First-principles data

Formula & Symmetry & Method & Energy of formation [eV/atom] & experiment \\
\hline
Rb2YPd5As2 & Cmcm & r²SCAN & -0.68 & - \\
Cr2SbO6 & No. 136 & r²SCAN & -2.03 & - \\
Mn5Co8Ir2Si5 & No. 87 & r²SCAN & -0.52 & - \\
YScSeS2 & No. 62 & r²SCAN & -2.21 & - \\
Rh3Ge & Pm-3m & r²SCAN+rVV10 & -0.22 & - \\
Li3SrCaPN4 & No. 11 & HSE06 & -0.87 & - \\
NaF (sodium fluoride) & No. 194 & r²SCAN+rVV10 & -2.96 & NaF (Fm-3m): formation enthalpy = -575.4 kJ/mol (298 K, NIST-JANAF thermochemical tables) \\
Ba3BiO5 & No. 4 & r²SCAN+rVV10 & -2.39 & - \\
Sr2Ga(PO4)(OH)4 & No. 82 & r²SCAN & -2.23 & - \\
Ni3Cu2Al4Ge2 & No. 164 & r²SCAN & -0.30 & - \\
CoPdPt2 & No. 123 & r²SCAN & -0.10 & - \\
Cs2NaGdH6 & No. 225 & r²SCAN+rVV10 & -0.37 & - \\